Computed values

When P2Se6Sn2 (P21/c) is measured, the band gap is 1.73 eV (single crystal). According to G₀W₀@PBE, monoclinic P2Se6Sn2 (space group P21/c) (using the r2SCAN-rVV10 relaxed structure) has a calculated band gap of 1.85 eV.
In experiments on FeLa4S10Sb2 (phase not stated), the optical gap is 1.0 eV. According to B3LYP, orthorhombic FeLa4S10Sb2 (space group Pbcm) has a calculated band gap of 2.49 eV.
According to DFT (PBE), hexagonal perovskite Ba3MgO9Sb2 has a calculated band gap of 2.76 eV.
At the GLLB-SC level, hexagonal barium manganese oxide (BaMnO3) (space group P63mc) (structure from r2SCAN with a Hubbard U correction) shows a calculated band gap of 3.21 eV.
At the r2SCANh level, orthorhombic B4O7Pb (space group Pmn21) shows a calculated band gap of 5.57 eV.
As measured, Bi2Ga4O9 (Pbam) has a band gap of 2.75 eV (powder). According to r2SCANh, orthorhombic bismuth gallium oxide (Bi2Ga4O9) (space group Pbam) has a calculated band gap of 4.19 eV.
As measured, SeSr (Fm-3m) has a band gap of 3.81 eV (NaCl type, single crystal, 2 K, indirect, X conduction band to Γ valence band). At the G₀W₀@r2SCAN level, B1 SeSr (using the r2SCAN-rVV10 relaxed structure) shows a calculated band gap of 4.01 eV.
According to HSE06 with spin-orbit coupling, monoclinic B3Ba6BiS12 (space group P21/c) (using the r2SCAN-rVV10 relaxed structure) has a calculated band gap of 3.09 eV.
According to HSE06+D3, HoCoO3 (space group Pnma) (remark: 4f levels left out) has a calculated band gap of 3.24 eV.
Measurements on Li2In2SiSe6 (Cc) find a band gap of 2.54 eV (powder). According to MS2, Li2In2SiSe6 (space group Cc) has a calculated band gap of 1.92 eV.
At the DFT (PBEsol) level, monoclinic CaO5SiTi (space group C2/c) shows a calculated band gap of 3.08 eV.
According to RPBE, CdI2-type I2Mg (remark: it relaxed far from the starting structure) has a calculated band gap of 3.76 eV.
At the rev-vdW-DF2 level, Ba3Gd2P4S16 (space group Pbcn) shows a calculated band gap of 1.41 eV.
According to BLYP, cubic AgCl6Cs2In has a calculated band gap of 1.00 eV.
As measured, CsErZnSe3 (Cmcm) has an optical gap of 2.56 eV (for the face normal to the 10.9 Å axis, at an unstated temperature, by optical absorption, on a single crystal). According to G₀W₀@PBE, orthorhombic cesium erbium zinc selenide (CsErZnSe3) (space group Cmcm) (using the r2SCAN-rVV10 relaxed structure) (remark: 4f levels left out) has a calculated band gap of 3.62 eV.
At the r2SCAN0 level, cubic F2Hg shows a calculated band gap of 4.04 eV.